## rock salt PbTe
PBE results
isotropic shear modulus μ (Hill approximation): 24.29 GPa
Young's modulus (Voigt–Reuss–Hill average): 60.03 GPa
C11: 104.3 GPa
C12: 4.68 GPa
C44: 14.34 GPa
expt.: shear modulus = 22.6 GPa, Young's modulus = 58 GPa, C11 = 108 GPa (303.2 K, measured by Houston et al.), C12 = 7.7 GPa (altaite, 298 K), C44 = 13 GPa (rock salt, 300 K)

## Hg2SSe [P3m1]
PBEsol results
E_f: -0.18 eV atom⁻¹

## ordered Mg₀.₅Hg₀.₅Te₅ [C2/m, no. 12]
PBE results
V/N: 34.9 A^3/atom

## YNbO₄ [P2/c, no. 13], +2.4% biaxial strain in the (001) plane
PBE results
computed E_gap: 3.36 eV
expt.: unstrained YNbO4 (monoclinic fergusonite, C2/c): band gap = 4.55 eV (powder, UV-vis diffuse reflectance)

## Co4PtGe [P-6m2]
r2SCAN results
E_f: 0.06 eV atom⁻¹

## HfWVC₂ [R3m, no. 160]
PET-OMat-S (machine-learned potential) results
E_f: -0.45 eV atom⁻¹

## In₂NiF₅ [Cmcm, no. 63]
r2SCAN results
largest local magnetic moment (spin contribution): 1.750 Bohr magnetons

## HfCr3N4 [Pm-3m]
r2SCAN results
remark: not the ground state
V/N: 9.9 A^3/atom

## chalcopyrite CdSnSb₂
PBEsol results
compression modulus: 43 GPa

## wurtzite MgTe, +0.8% biaxial strain in the (11-20) plane
PBE results
remark: without LO-TO splitting
highest Γ-point phonon frequency: 253 cm⁻¹

## HfZr₂SiO₈ [C2/m, no. 12]
SevenNet-0+D3(BJ) (machine-learned potential) results
compression modulus: 205 GPa

## ordered Ga₀.₅Al₀.₅N [P3m1, no. 156], +1.6% biaxial strain in the (0001) plane
r2SCAN results
out-of-plane strain normal to (0001): -0.800 %

## TiNb₂N₃ [P4/mmm, no. 123], on the lattice of HfNb2N3
r2SCAN results
average nearest-neighbor distance: 2.207 Å
⟨dNN⟩ (Ti site, 6-fold coordination): 2.214 Å

## Co₂NiSi₆ [P3̄m1, no. 164], -2.4% biaxial strain in the (0001) plane
PBE results
density of electronic states g(E) within roughly 0.2 eV on either side of the Fermi level: 0.255 states/eV per atom
average in-plane stress (tensile positive): -7.612 GPa

## baddeleyite TiO₂, -1.5% biaxial strain in the (010) plane
PBEsol results
electron band mass: 1.42 m_0
expt.: unstrained TiO2 (anatase, I41/amd): electron mass = 1 m_e (approximate)

## Mg₂TiSiO₆ [R3, no. 146]
LDA results
E_f: -3.10 eV atom⁻¹

## SnTe [R3̄m, no. 166], on the lattice of GeTe
LDA results
isotropic shear modulus μ (Hill approximation): 37.02 GPa
Young's modulus (Voigt–Reuss–Hill average): 97.83 GPa
ν_VRH: 0.321
polycrystalline longitudinal sound velocity: 4.229 km s⁻¹
S-wave velocity of the polycrystalline material: 2.171 km s⁻¹
elastic-constant Debye temperature TD: 244.2 K
expt.: unstrained SnTe (Fm-3m): shear modulus = 20.8 GPa (isotropic average of measured elastic constants), Young's modulus = 51.2 GPa (ultrasonic pulse echo), Poisson's ratio = 0.267 (isotropic average of measured elastic constants), longitudinal speed of sound = 3250 m/s (ultrasonic pulse echo), transverse speed of sound = 1750 m/s (ultrasonic pulse echo); unstrained SnTe (phase not stated): Debye temperature = 141 K (85 to 250 K, from 125Te recoil-free fraction, Debye model, Mössbauer recoil-free fraction)

## PbGe₄ [I4̄m2, no. 119]
PBEsol results
remark: doubtful
density of electronic states g(E) within roughly 0.2 eV on either side of the Fermi level: 0.121 states/eV per atom

## Lu₄Ag₂LiCuS₈ [Cm, no. 8]
PBEsol results
remark: doubtful
electron band mass: 0.78 m_0

## CuGaAsCl [Cc, no. 9], +1.5% uniaxial strain along [010], other dimensions held
LDA results
computed E_gap: 0.24 eV

## MgS [P6₃mc, no. 186], at 4.5 GPa
PBEsol results
relative change in volume ΔV/V0: -6.500 %

## B11 ZrAg [P4/nmm, no. 129]
WC results
computed E_gap: 0.00 eV

## NbZrV₂Si₄ [Pmm2, no. 25]
rev-vdW-DF2 results
density of electronic states g(E) within roughly 0.2 eV on either side of the Fermi level: 0.698 states/eV per atom

## Cd₃Te₃O₁₀ [P2₁, no. 4]
PBEsol results
electron band mass: 1.32 m_0